Calculated properties

- MnTe (Cmc2_1, orthorhombic), +1.2% biaxial strain parallel to (100): optB88-vdW+U+SOC largest spin moment on one atom 4.494 μB, largest orbital moment on one atom, in size 0.018 μB; vs expt.: unstrained MnTe (hexagonal NiAs type, P63/mmc): ordered moment = 4.8 μB (for Mn, neutron diffraction)
- BaCa2P2 (P-3m1): revM11 calculated smallest direct gap 7.023 eV
- Ba4Zn2BiAsSb2 (Pm, monoclinic): MS0 (remark: doubtful: it includes the strain energy of another functional's geometry) energy of formation -0.87 eV/atom
- Zn2SiO4 phase III, sheared by +4.5% between the [001] and [010] axes: rigid-ion Morse (force field) energy relative to the unstrained cell 2.894 meV/atom, shear stress 1.679 GPa
- AlB3P2Sb2 (Cmm2), at 6 GPa: DFT-r2SCAN lattice constant a 7.024 Å, lattice constant b 7.214 Å, lattice constant c 5.107 Å, density 4.683 g/cm³, mean distance to the nearest neighbour 2.112 Å, shortest distance from P to its first shell of neighbours 2.013 Å
- CoPdPt2N (P4/mmm, tetragonal): DFT-HSE06 (remark: doubtful) energy of formation 0.16 eV/atom
- NbTiMo4 (Cmmm, orthorhombic): PBEsol+DMFT largest lasting moment of a d shell in the paramagnet 0.079 μB, largest instantaneous moment of a d shell 1.752 μB, mass enhancement of the quasiparticles 1.105
- Cu2In2STe3 (C2): SCAN (remark: doubtful: it includes the strain energy of another functional's geometry) energy of formation -0.37 eV/atom
- SnGe4S2Se3 (R3m): DFT-PBEsol (remark: without LO-TO splitting) top optical phonon 246 cm-1
- LiScPb2O6 (R3, rhombohedral), -0.8% [11-20] uniaxial strain: DFT-HSE06 calculated band gap 2.27 eV
- Pb3BeN2O (P4/mmm, tetragonal): DFT-r2SCAN calculated band gap 0.00 eV
- In2AlGaSe4 (C2, monoclinic): DFT-PBEsol density 5.348 g/cm³, mean distance to the nearest neighbour 2.600 Å, lattice constant a 10.11 Å, lattice constant b 8.034 Å, lattice constant c 6.211 Å, β of the conventional cell 127.7 °
- ZrHgTe2 (R-3m, rhombohedral): PET-OMAD-S (machine-learned potential) energy of formation -0.64 eV/atom
- Zn5S2Se2Te (R3m, rhombohedral): Stillinger-Weber (force field) elastic constant C44 31.27 GPa, Poisson's ratio (Hill average) 0.324, longitudinal speed of sound in a polycrystal 5.347 km/s, transverse speed of sound in a polycrystal 2.731 km/s, elastic Debye temperature 320.2 K
- thortveitite-type Y2Si2O7: PET-OMAD-S (machine-learned potential) elastic Debye temperature 544.2 K
- Al5P2As3 (I-4m2), +2% biaxial strain in the (110) plane: r2SCAN+D3(BJ)-ATM calculated band gap 1.58 eV
- Ag2CdSiS2Se2 (Fmm2): PET-OMAD-S (machine-learned potential) (remark: without LO-TO splitting) top optical phonon 460 cm-1
- ordered Si0.5Sn0.5 (P-6m2, hexagonal), at 1.5 GPa: WC volume 26.2 Å³/atom
- WAl (P-6m2, hexagonal): DFT-PBEsol density of states within about 0.2 eV of the Fermi level 0.603 states/eV per atom, mean Fermi velocity 6.425 10⁵ m/s, shear modulus (Hill average) 47.04 GPa, Young's modulus (Hill average) 131.4 GPa, elastic constant C11 275.5 GPa, elastic constant C12 258.2 GPa
- ordered SrS0.5Se0.5 (R-3m, rhombohedral): DFT (LDA) volume 27.5 Å³/atom
- Pt2Ge (I4/mmm, tetragonal): BEEF-vdW density of states within about 0.2 eV of the Fermi level 0.276 states/eV per atom, mean Fermi velocity 10.03 10⁵ m/s
- In5P2As2Sb (Cm, monoclinic): HISS+SOC mean electron mass 0.06 m_e
- SrZrO2S (P4mm, tetragonal): DFT-HSE06 mean electron mass 0.51 m_e
- Sc4AsP2Te (Cmmm, orthorhombic): DFT-HSE06 lowest optical phonon at the zone centre (negative if imaginary) 106.3 cm⁻¹
- CaHfN2 (I4_1/amd, tetragonal): DFT-r2SCAN volume 12.9 Å³/atom
- HfCl2Br2 (P2/c, monoclinic): HSEsol calculated band gap 4.56 eV
- CdPtSn2O6 (Cmmm, orthorhombic), at 6 GPa: HISS volume 11.9 Å³/atom
- LaAg2Al2 (I4/mmm, tetragonal), +2% [110] uniaxial strain: MACE-MPA-0 (machine-learned potential) volume 22.0 Å³/atom
- ScGa2AlN4 (P-42m, tetragonal): DFT-PBEsol static permittivity 10.9
- cubic Cu3N, +1.5% [111] uniaxial strain: OFR2 energy relative to the unstrained cell 0.427 meV/atom, uniaxial stress, positive in tension 0.837 GPa
- rutile TiO2 (P42/mnm), +3.6% shear strain between [110] and [001]: HSE06+BSE refractive index at 589 nm with excitons 2.727; vs expt.: unstrained TiO2 (rutile, P42/mnm): refractive index = 2.903 (at 589 nm, higher of two principal indices)
- Ba2CaPbTe4 (P2/m, monoclinic): DFT-r2SCAN lowest optical phonon at the zone centre (negative if imaginary) 38.23 cm⁻¹, mean electronic relative permittivity 7.066, long-wavelength refractive index (mean over directions) 2.658